{"compound": "AuCu3-type YSn3", "space_group": "Pm-3m", "observed": "formation enthalpy -209.2 kJ/mol (calorimetry)", "method": "PBEsol", "formation energy [eV/atom]": -0.52}
{"compound": "GaBP2", "space_group": "P-4m2", "method": "LDA", "formation energy [eV/atom]": -0.19}
{"compound": "cubic ordered Hf0.75Zr0.25N", "space_group": "Pm-3m", "method": "PBEsol", "formation energy [eV/atom]": -1.95}
{"compound": "rhombohedral CSi3", "space_group": "R3m", "method": "r2SCAN", "formation energy [eV/atom]": 0.27}
{"compound": "rhombohedral WVN", "space_group": "R3m", "method": "r2SCAN", "formation energy [eV/atom]": -0.54}
{"compound": "PbSnSeTe", "space_group": "R3m", "method": "PET-OMAD-S (machine-learned potential)", "formation energy [eV/atom]": -0.40}
{"compound": "rhombohedral TiVMoC2", "space_group": "R3m", "method": "LDA", "remark": "doubtful: it includes the strain energy of another functional's geometry", "formation energy [eV/atom]": -0.54}
{"compound": "rhombohedral Ta2AlB6", "space_group": "R-3m", "method": "PBE", "formation energy [eV/atom]": -0.45}